| crystal | space group | theory | atomic volume [Å^3/atom] | observed |
|---|---|---|---|---|
| Rb₂SeF₆ | Fm-3m | r2SCAN+rVV10 | 17.1 | - |
| zabuyelite (lithium carbonate) | C2/c | rev-vdW-DF2 | 9.8 | volume 9.74 Å³/atom (diffraction) |